[PBE] cesium sodium scandium fluoride Cs₂NaScF₆ (space group Fm3̄m), (1 1 0) surface plane, 9.1 Å film: computed minimum direct energy gap = 6.287 eV
[PBEsol] diamond-cubic germanium(0 0 1) surface, 10.1 Å film, hydrogen-capped: computed minimum direct energy gap = 1.099 eV
[rSCAN] Ga₂AsP(0 1 0) surface (space group Cm), 11.7 Å film: computed minimum direct energy gap = 1.878 eV [measured: GaP0.5As0.5 (alloy, F-43m): smallest direct gap 2.04 eV (polycrystal, 1e+17 carriers per cm³, 300 K, electroreflectance)]
[PBE] Zn5S4Te (space group I-4m2), (100) surface, 3.9 Å film (remark: doubtful: the cells may differ in a second way, such as a distortion that only some of them made, so their differences needn't come from the stated change): computed minimum direct energy gap = 1.798 eV
[r2SCAN0] ZrTiO4 (space group Pmma), (100) surface, 3.9 Å film: computed minimum direct energy gap = 6.012 eV [measured: bulk ZrTiO4 (alloy, Pbcn): band gap 3.65 eV (diffuse reflectance at room temperature)]
[HSE06@PBE] wurtzite AlAs (space group P63mc): computed minimum direct energy gap = 2.485 eV [measured: AlAs (zinc blende, F-43m): smallest direct gap 2.9 eV (photoresponse of surface barrier contact)]
[HSE06] CuPt-ordered InGaAs₂(112̄0) surface, 6.2 Å film: computed minimum direct energy gap = 1.280 eV [measured: bulk Ga0.5In0.5As (alloy, F-43m): band gap 0.75 eV]
[HSE06@PBE] GaInPAs(0 1 0) surface (space group Cm), 6.2 Å film: computed minimum direct energy gap = 1.682 eV
[PBEsol+D3(BJ)] GaInSeTe (space group R3m), 2D slab, 1 layer: computed minimum direct energy gap = 0.407 eV
[PBE+D3(BJ)] WMoSe3Te (space group Pmn21), sheet, 2 layers: computed minimum direct energy gap = 0.950 eV
[HSE06@PBE] W₄S₇Te (space group Cm): computed minimum direct energy gap = 1.935 eV
[HSE06] AlBAs₂(112̄0) surface (space group R3m), 3.7 Å film: computed minimum direct energy gap = 2.232 eV